- Pd3Pb [Pm-3m]: LAK lattice constant a 4.201 Å [experiment: a = 4.022 Å (ordered Cu3Au type)]
- La2O2(SO4) [C2/c]: revPBE lattice constant a 14.604 Å, lattice constant b 4.361 Å, lattice constant c 8.542 Å, cell angle β 107.18 degrees [experiment: a = 14.362, b = 4.288, c = 8.391 Å (single crystal, single-crystal diffraction, on the paper's own axes)]
- Co3S4 [Fd-3m]: revTPSS lattice constant a 9.321 Å [experiment: a = 9.4 Å (spinel)]
- monoclinic zirconia [P2$_1$/c]: BEEF-vdW lattice constant a 5.198 Å, lattice constant b 5.255 Å, lattice constant c 5.397 Å, cell angle β 99.35 degrees [experiment: a = 5.151, b = 5.212, c = 5.317 Å (high-resolution neutron powder diffraction, on the paper's own axes)]
- antifluorite rubidium oxide [Fm-3m]: GGA-PBE lattice constant a 6.872 Å [experiment: a = 6.74 Å (fluorite, X-ray diffraction)]
- CsSbSe$_2$ [P2$_1$/c]: BLYP lattice constant a 8.850 Å, lattice constant b 10.618 Å, lattice constant c 7.704 Å, cell angle β 101.67 degrees
- Heusler InHfPd$_2$: BEEF-vdW lattice constant a 6.629 Å [experiment: a = 6.534 Å (polycrystal, powder X-ray diffraction)]
- corundum-type Mg4Ta2O9 [P-3c1]: BEEF-vdW lattice constant a 5.223 Å, lattice constant c 14.223 Å [experiment: a = 5.17, c = 14.143 Å (Nb2Mn4O9 type)]
- lanthanum rhodate (LaRhO$_3$) [Pnma]: r2SCAN meta-GGA lattice constant a 5.766 Å, lattice constant b 7.918 Å, lattice constant c 5.524 Å [experiment: a = 3.94 Å (perovskite type, on the paper's own axes)]
- zinc-blende beryllium sulfide: r²SCAN0 lattice constant a 4.856 Å [experiment: a = 4.865 Å (sphalerite, 298 K)]
- zircon-type ScPO4 [I41/amd]: r²SCAN+rVV10 lattice constant a 6.565 Å, lattice constant c 5.790 Å [experiment: a = 6.571, c = 5.789 Å (xenotime (zircon-type) tetragonal, 300 K, powder XRD)]
- alpha-sodium tetraborate: vdW-DF2 lattice constant a 6.615 Å, lattice constant b 8.722 Å, lattice constant c 10.594 Å, cell angle α 93.41 degrees, cell angle β 94.73 degrees, cell angle γ 90.76 degrees
- CuLa$_3$GeSe$_7$ [P6$_3$]: GGA-PBEsol lattice constant a 10.628 Å, lattice constant c 6.084 Å [experiment: a = 10.62 Å (hexagonal)]
- tetragonal CsAuCl3 perovskite [I4/mmm]: RPBE lattice constant a 8.106 Å, lattice constant c 11.952 Å [experiment: a = 7.49, c = 10.87 Å (tetragonal perovskite superlattice)]
- Co3Al2Si3O12 [Ia-3d]: revPBE+D3 (remark: D3 may have made this false) lattice constant a 11.472 Å [experiment: a = 11.46 Å (diffraction)]
- half-Heusler hafnium nickel tin [F-43m]: LAK lattice constant a 6.169 Å [experiment: a = 6.076 Å (laboratory powder XRD)]
- Heusler SnZrPd$_2$: revPBE+D3 lattice constant a 6.519 Å [experiment: a = 6.561 Å (cubic MnCu2Al-type full Heusler, 300 K, powder XRD)]
- lithium hydride (LiH) [Fm-3m]: HSE06+D3 lattice constant a 3.849 Å [experiment: a = 4.085 Å (rock salt, X-ray diffraction)]
- NdFeO3 [Pnma]: rev-vdW-DF2 lattice constant a 5.649 Å, lattice constant b 7.745 Å, lattice constant c 5.427 Å [experiment: a = 5.589, b = 7.762, c = 5.449 Å (293 K, diffraction, on the paper's own axes)]
- chalcopyrite ZnSiAs2 [I-42d]: r²SCAN+D3 lattice constant a 5.575 Å, lattice constant c 10.871 Å [experiment: a = 5.608, c = 10.89 Å (chalcopyrite)]
- Al$_3$Pt$_2$ [P-3m1]: LAK lattice constant a 4.230 Å, lattice constant c 5.215 Å [experiment: a = 4.208, c = 5.172 Å (Ni2Al3 type)]
- Li2WO3(TeO3) [P21/c]: vdW-DF2 lattice constant a 5.499 Å, lattice constant b 13.481 Å, lattice constant c 8.648 Å, cell angle β 124.98 degrees
- W$_2$BiErO$_9$ [Pnma]: GGA-PBE lattice constant a 32.357 Å, lattice constant b 5.696 Å, lattice constant c 3.959 Å [experiment: a = 32.112, b = 5.64, c = 3.958 Å (293 K, diffraction, on the paper's own axes)]
- TaCl4 [C2/m]: vdW-DF2 lattice constant a 12.116 Å, lattice constant b 6.987 Å, lattice constant c 8.330 Å, cell angle β 131.55 degrees [experiment: a = 11.898, b = 6.775, c = 8.145 Å (diffraction cell quoted from ICSD 402406, on the paper's own axes)]